Simulation summary

r2SCAN meta-GGA run on EuIr2Al2 (space group P4/nmm) finished: enthalpy of formation = -0.9 eV/atom
r2SCAN meta-GGA run on Al4Fe5Si (space group P4/mmm, tetragonal) finished: enthalpy of formation = -0.2 eV/atom
r2SCAN meta-GGA run on Mn2BaO3 (space group Immm, orthorhombic) finished: enthalpy of formation = -2.3 eV/atom
r2SCAN+rVV10 run on MgY4S7 (space group Cm, monoclinic) finished: enthalpy of formation = -2.3 eV/atom
r2SCAN meta-GGA run on τ7-Al3Fe2Si3 finished: enthalpy of formation = -0.2 eV/atom
r2SCAN meta-GGA run on FeMnB2 (space group Pmc2_1, orthorhombic) finished: enthalpy of formation = -0.4 eV/atom
r2SCAN+rVV10 run on Bi4SnTe7 (space group P-3m1) finished: enthalpy of formation = -0.3 eV/atom; vs measured: formation enthalpy -255.8 kJ/mol (298 K, EMF)
r2SCAN meta-GGA run on MnZrSi2 (space group Immm, orthorhombic) finished: enthalpy of formation = -0.6 eV/atom
r2SCAN meta-GGA run on KZn2(HPO4)(PO4) (space group P-1) finished: enthalpy of formation = -2.1 eV/atom
r2SCAN+D4 run on MoBrCl3 (space group C2/m, monoclinic) finished: enthalpy of formation = -1.0 eV/atom
vdW-DF-cx run on ErAsTe (space group Pnma, orthorhombic) finished: enthalpy of formation = -1.2 eV/atom
r2SCAN+U run on FeCu2O4 (space group Imma, orthorhombic) finished: enthalpy of formation = -1.0 eV/atom
r2SCAN+rVV10 run on In2BaSb4 (space group Pnma, orthorhombic) finished: enthalpy of formation = -0.5 eV/atom
DFT (PBEsol) run on Cr5GeB2 (space group I4/mcm, tetragonal) finished: enthalpy of formation = -0.3 eV/atom
r2SCAN meta-GGA run on InRu3V2 (space group P4/mmm, tetragonal) finished: enthalpy of formation = -0.3 eV/atom
r2SCAN meta-GGA run on CdSr3O4 (space group Pm-3m, cubic) finished: enthalpy of formation = -2.5 eV/atom
r2SCAN meta-GGA run on OsReTa2 (space group Fm-3m, cubic) finished: enthalpy of formation = -0.4 eV/atom
r2SCAN meta-GGA run on L10 PdCo finished: enthalpy of formation = 0.1 eV/atom
r2SCAN meta-GGA run on GaMg7 (space group P-6m2, hexagonal) finished: enthalpy of formation = 0.0 eV/atom
r2SCAN meta-GGA run on MoY2O6 (space group P4_2/mnm, tetragonal) finished: enthalpy of formation = -3.1 eV/atom
r2SCAN meta-GGA run on Rh3Fe (space group P-6m2, hexagonal) finished: enthalpy of formation = 0.0 eV/atom
r2SCAN meta-GGA run on alpha-MoSi2 (space group I4/mmm) finished: enthalpy of formation = -0.5 eV/atom; vs measured: formation enthalpy -132 kJ/mol (298 K, Knudsen effusion)
r2SCAN meta-GGA run on Au7K2Cs (space group Cmmm, orthorhombic) finished: enthalpy of formation = -0.3 eV/atom
r2SCAN meta-GGA run on AgZn2BO4 (space group I-42m) finished: enthalpy of formation = -1.6 eV/atom